Simulation summary

Si2CGe (I-42d), +2% biaxial strain in the (001) plane by GGA-PBEsol => lowest Γ-point phonon frequency excluding acoustic modes (imaginary reported as negative) 146.0 cm-1
O6 Sn1 Sr2 Zr1 (P4/m), biaxially strained by -1% in the (001) plane by GGA-PBEsol => out-of-plane strain normal to (001) 0.607 %
Be5 Hf1 (P6/mmm) by GGA-PBEsol => volume per atom 10.0 Å^3/atom
In2Ga6Se5S3 (P3m1), at 1 GPa by PBE+D3 => computed VBM–CBM gap 0.82 eV
SnPt3S2Se6, sheet, +0.8% uniaxial strain along a shortest lattice vector by GGA-PBE => ΔE vs. the undeformed cell 0.539 meV per atom, uniaxial stress as force per unit width (positive for tension) 0.565 N/m
Cl2 Cu1 Li1 (R-3m) by GGA-PBE => volume per atom 17.1 Å^3/atom
Ti2PtNiSn2 (R3m) by MACE-MPA-0 (machine-learned potential) => bulk modulus K 130 GPa
VS2 (vanadium(IV) sulfide) (P-3m1), keeping the HfS2 lattice by GGA-PBE => computed VBM–CBM gap 0.00 eV
LaLuO3 (lanthanum lutetium oxide) (P3m1) by SCAN => computed direct band gap 4.865 eV [experiment: LaLuO3 (perovskite, Pnma): optical gap = 5.6 eV]
NiSiAs (F-43m) by DFT-LDA => unit cell dimension a 5.593 angstrom, calculated density 6.138 g/cm³, nearest-neighbor distance averaged over all atoms 2.422 angstrom
Li1 O4 V2 (Fd-3m) by PET-OMat-S (machine-learned potential) => volume per atom 10.7 Å^3/atom [experiment: volume = 10.00 Å³/atom (295 K, diffraction)]
Al1 Ga1 S3 (Cc) by PBE0@PBE => computed direct band gap 4.093 eV